Calculated properties

Task: estimate the r2SCAN result for Ba$_2$NiSi (Cmcm).
Answer: density 5.43 g/cm3, cohesive energy 3.61 eV/atom and Fermi-level density of states 0.29 per eV per atom

Task: estimate the RPBE result for the (001) facet of Rh$_2$InSi (Pmmn).
Answer: DFT-RPBE COOH adsorption energy -0.37 eV, DFT-RPBE HCOO adsorption energy -1.41 eV and RPBE adsorption energy difference (COOH minus HCOO) 1.04 eV

Q: What does r2SCAN give for LiBe4AlN4 (P21/m)?
A: The mean atomic volume is 7.1 A^3/atom.

Task: estimate the r2SCAN result for KCu$_3$S$_2$ (P$\bar{3}$m1).
Answer: mean atomic volume 23.3 A^3/atom
In experiments on KCu3S2 (C2/m), the volume is 18.23 Å³/atom (diffraction).

Task: estimate the HSE06 result for a 4-fold vacancy next to two Al atoms in HfO$_2$ (Δμ(O) = −4 eV).
Answer: thermal ionization energy of the first trapped electron 0.801 eV

Task: estimate the r2SCAN result for the (11$\bar{2}$2) facet of HfBe$_2$ (P6/mmm).
Answer: vacuum work function 4.00 eV

Task: estimate the r2SCAN+rVV10 result for the (001) facet of ThAuAs (P4/nmm).
Answer: specific surface energy 1.00 J m-2

Q: What does PBE give for CsBaPt2 (Pmmn)?
A: The net magnetic moment μ is 0.00 Bohr magnetons per atom.

Q: What does HSE06+D3 give for Ga$_2$TeS$_2$ (I4$_1$md)?
A: The calculated band-gap energy is 2.96 eV.

Task: estimate the VASP (PBEsol with hybrid band edges) result for 10^15 cm⁻³ S-doped CuI from growth at 350 °C and anion share 0.6.
Answer: log10 p (cm^-3) 18.92, common logarithm of the compensating charge per cubic centimetre 18.26, decimal logarithm of the solubility in atoms per cubic centimetre 17.90 and dopant chemical potential relative to saturation -0.184 eV

Q: What does HSE06 give for Cs3Sc2I2Cl7 (C2/c)?
A: The calculated band-gap energy is 4.50 eV.

Q: What does r2SCAN give for CaLu2O4 (Cmcm)?
A: The mean atomic volume is 13.3 A^3/atom.
In the lab, CaLu2O4 (Pnma) shows a volume of 13.29 Å³/atom (diffraction).

Task: estimate the r2SCAN+rVV10 result for LaCoSb$_2$ (P4/nmm).
Answer: density 7.53 g/cm3

Q: What does Quantum ESPRESSO (PBE, equivalent core) give for F–Si–Si(O)(O)–H surface dimer (ε = −0.5%)?
A: The right-atom Si 2p core level shift is 2.39 eV.

Q: What does r2SCAN+rVV10 give for CaI$_2$ (P$\bar{3}$m1)?
A: The net magnetic moment μ is 0.00 Bohr magnetons per atom.

Task: estimate the r2SCAN result for the (111) facet of CrB-type ZrAl.
Answer: specific surface energy 1.73 J m-2